beta-TaNO (010) surface, 7.5 Å film | BLYP | electron affinity (EA): 2.11 eV
GaSe (P-6m2), sheet, 1 layer | HSE06@PBE | electron affinity (EA): 3.46 eV [measured: GaSe (phase not stated): electron affinity 3.35 eV]
Al3Ga2NP4 (010) surface (Cm), 7.4 Å film | DFT-PBE | electron affinity (EA): 4.15 eV
yttrium tantalate (100) surface (P21), 15.5 Å film | RPBE | electron affinity (EA): 3.40 eV
KO4Br (001) surface (I41/a), 13.0 Å film | DFT-PBEsol | electron affinity (EA): 4.50 eV
HgZnSe2 (P3m1), (11-20) surface, 6.2 Å film | DFT-PBEsol | electron affinity (EA): 4.22 eV
Ba2Te3 (110) surface (I41md), 9.4 Å film | DFT-PBE | electron affinity (EA): 3.42 eV
tungsten disulphide, two-dimensional crystal | DFT-PBE | electron affinity (EA): 3.71 eV
Al2GaP3 (11-20) surface (P3m1), 5.8 Å film | WC | electron affinity (EA): 5.20 eV
ordered Sn0.5Ge0.5O2 (100) surface (I-4m2), 5.8 Å film | AM05 | electron affinity (EA): 4.96 eV
ordered Mg0.5Cd0.5S0.5Te0.5 (11-20) surface (R3m), 8.6 Å film | RPBE+D3 | electron affinity (EA): 3.70 eV
BiSb3Se4Te2, sheet | rev-vdW-DF2 | electron affinity (EA): 4.86 eV
AlScInYN4 (010) surface (Cm), 8.8 Å film | DFT (LDA) | electron affinity (EA): 3.21 eV
AlNaK2As2 (010) surface (Ibam), 7.6 Å film | HSE06@PBE | electron affinity (EA): 1.18 eV
ordered GaP0.5Sb0.5, (11-20)-oriented slab, about 8 Å thick ({110} on the underlying cubic axes), with As for the outermost Sb | hybrid DFT (HSE06) | electron affinity (EA): 3.81 eV
MgZn4S5 (R3m), (11-20) surface, 5.8 Å film | DFT-PBE | electron affinity (EA): 3.45 eV
β-Si3N4 (P63/m), (0001) surface, 4.4 Å film | PW91 | electron affinity (EA): 4.66 eV [measured: Si3N4 (amorphous): electron affinity 2.1 eV]
BN (P-6m2), sheet, 5 layers | DFT-PBE | electron affinity (EA): 1.42 eV [measured: BN (cubic, F-43m): electron affinity -0.3 eV]
zinc blende aluminum arsenide (110) surface, 6.1 Å film | BLYP | electron affinity (EA): 4.62 eV [measured: AlAs (zincblende, F-43m): electron affinity 3.51 eV (298 K)]
zinc blende gallium(III) arsenide (110) surface, 12.2 Å film | DFT-PBEsol | electron affinity (EA): 3.96 eV [measured: electron affinity 4.07 eV (single crystal, (110) face, photoelectric threshold minus gap)]
4H-tin(IV) sulfide, two-dimensional crystal, 5 layers | PBE+D3(BJ) (remark: doubtful) | electron affinity (EA): 5.35 eV [measured: SnS2 (P-3m1): electron affinity 4.16 eV (single crystal, 300 K, slight surface contamination, possible band bending, XPS and IPES)]
In2Sc2YN5 (010) surface (Imm2), 9.2 Å film | r2SCAN+rVV10 | electron affinity (EA): 2.70 eV
alpha-GeSe (Pnma), sheet, 3 layers | revPBE | electron affinity (EA): 3.47 eV [measured: GeSe (Pnma): electron affinity 4.27 eV (ionisation energy less the band gap)]
In4Ga2Se5S, sheet | DFT-PBE (remark: doubtful) | electron affinity (EA): 4.19 eV